DFT results

crystal & symmetry & case & theory & remark & result & experimental value \\
\hline
beta-gallium(III) oxide & C2/m & (100) in-plane biaxial strain of +2%, no out-of-plane cell relaxation & PET-OMAD-S (machine-learned potential) & - & strain energy per atom 9.726 meV atom⁻¹; mean in-plane stress (negative in compression) 7.016 GPa & - \\
rhombohedral Ni2SSe & R-3m & - & vdW-DF & without LO-TO splitting & highest-frequency Γ mode without LO–TO splitting 256 cm^-1 & - \\
orthorhombic hafnium germanate (HfGeO4) & Pmmn & - & B3LYP & - & calculated min. direct gap 2.966 eV & - \\
orthorhombic CoNi3O4 & Cmmm & uniaxial strain ∥ [001]: +2% & DFT-PBE & - & net magnetization 1.07 μ_B/atom & - \\
rock salt mercuric selenide & Fm-3m & - & PET-OMat-S (machine-learned potential) & - & aggregate compressional wave velocity VP 2.925 km/s; speed of sound (shear waves, polycrystal) 1.479 km/s; θD from elastic constants 169.9 K & HgSe (F-43m): Debye temperature 151 K \\
Al2SeS & - & sheet & revPBE & doubtful & hole conductivity effective mass (directional harmonic mean) 2.649 m_0 & - \\
beta-cristobalite silicon dioxide & Fd-3m & - & DFT-r2SCAN & - & lattice parameter a 7.403 Å; ρ_calc 1.968 g/cc; mean NN distance 1.603 Å; shortest Si nearest-neighbour distance 1.603 Å; longest center-to-vertex distance in the Si coordination polyhedron 1.603 Å & a = 7.16 Å (α-cristobalite (cubic), high-temperature cubic form), density 2.2 g/cm³ (β-cristobalite, high-temperature form) \\
MgZnPI & - & 2D sheet & PW91 & - & calculated min. direct gap 1.068 eV & - \\
orthorhombic YAl3N4 & Pmmm & - & DFT-PBEsol & - & ρ_calc 4.677 g/cc; mean NN distance 2.074 Å; lattice parameter a 2.996 Å; lattice parameter b 4.427 Å; unit-cell parameter c 6.047 Å; average nearest-neighbor distance at the 6-coordinate Al site 2.128 Å & - \\
trigonal lanthanum silver oxysulfide (LaAgOS) & P3m1 & uniaxial strain ∥ [1-100]: +1.2% & DFT-PBEsol & - & strain energy per atom 0.312 meV atom⁻¹; stress along the uniaxial loading direction (positive for tension) 0.455 GPa & - \\
orthorhombic InCu3O2 & Cmme & - & LDA+U & - & calculated Eg 0.00 eV & - \\
tetragonal PtNiGe & I-4m2 & - & DFT-PBEsol & - & lattice parameter a 3.821 Å; unit-cell parameter c 6.122 Å; ρ_calc 12.13 g/cc; mean NN distance 2.448 Å & - \\
rhombohedral SrYCo14Ni3 & R3m & - & DFT-PBE & - & largest atomic spin magnetic moment 1.720 μ_B & - \\
orthorhombic GeSnO3 & Amm2 & - & r2SCANh & - & calculated min. direct gap 3.550 eV & - \\
orthorhombic NbWO5 & Pmmm & - & WC & - & formation energy from the elements -2.42 eV/atom & - \\
W2IrPt & Pmm2 & +1% uniaxial strain along [010] & MACE-MPA-0 (machine-learned potential) & - & V/N 15.3 Å3/atom & - \\
rhombohedral molybdenum trifluoride (MoF3) & R-3c & - & DFT-PBEsol & - & V/N 14.7 Å3/atom & volume 14.10 Å³/atom (diffraction) \\
tetragonal Ti2CoCu & P4/mmm & - & DFT-PBEsol & - & lattice parameter a 2.925 Å; unit-cell parameter c 6.218 Å; ρ_calc 6.812 g/cc; mean NN distance 2.566 Å & - \\
trigonal ScAlN2 & P-3m1 & - & DFT (LDA) & - & V/N 9.5 Å3/atom & - \\
trigonal Mg2NF & P-3m1 & - & DFT-r2SCAN & - & me* 0.25 m_0 & - \\
tetragonal FeCoNi & I4mm & -2% isotropic strain within the (100) plane & EAM (force field) & - & strain energy per atom 8.114 meV atom⁻¹; mean in-plane stress (negative in compression) -5.889 GPa & - \\
hexagonal CsInO2 & P63/mmc & - & DFT-PBEsol & - & me* 0.28 m_0 & - \\
orthorhombic GeSi7 & Amm2 & pressurized to 1.5 GPa & DFT-PBEsol & - & lowest zone-centre optic mode frequency (negative when imaginary) 82.32 cm^-1 & - \\
tetragonal Ga2TeS & P4/mmm & pressurized to 1 GPa & PET-OMAD-S (machine-learned potential) & - & V/N 20.9 Å3/atom & - \\
trigonal Cd2SeTe & P3m1 & (0001) in-plane biaxial strain of +3%, no out-of-plane cell relaxation & DFT-PBE & - & strain energy per atom 14.86 meV atom⁻¹; mean in-plane stress (negative in compression) 2.379 GPa & - \\
LaLuO3 & P3m1 & -0.8% uniaxial strain along [0001] & HSE06@PBE & - & calculated Eg 5.98 eV & LaLuO3 (Pnma): optical gap 5.6 eV (at an unstated temperature, on a single crystal) \\
cubic CsLiTa2O6 & Fm-3m & pressurized to 2.5 GPa & PET-OMat-S (machine-learned potential) & - & V/N 13.2 Å3/atom & - \\
cubic manganese diselenide (MnSe2) & Pa-3 & ferromagnetic configuration & DFT-HSE06 & - & largest atomic spin magnetic moment 1.186 μ_B & MnSe2 (cubic, Pa-3): ordered moment 5 μB (for Mn, 4.2 K) \\
hcp K & P63/mmc & - & DFT-PBEsol & doubtful & mean NN distance 4.645 Å; lattice parameter a 4.652 Å; closest interatomic contact involving potassium 4.645 Å & - \\
cubic rubidium sulphide & - & - & DFT-PBEsol & doubtful & hole conductivity effective mass (directional harmonic mean) 2.511 m_0 & - \\
ZrNbSi2 & Pmc21 & - & DFT-PBEsol & - & V/N 16.2 Å3/atom & - \\
tetragonal TaRuCo2 & P4/mmm & - & PET-OMat-S (machine-learned potential) & - & single-crystal elastic constant C44 158.4 GPa; Poisson's ratio (Hill) 0.285; aggregate compressional wave velocity VP 5.551 km/s; speed of sound (shear waves, polycrystal) 3.045 km/s; θD from elastic constants 430.0 K & - \\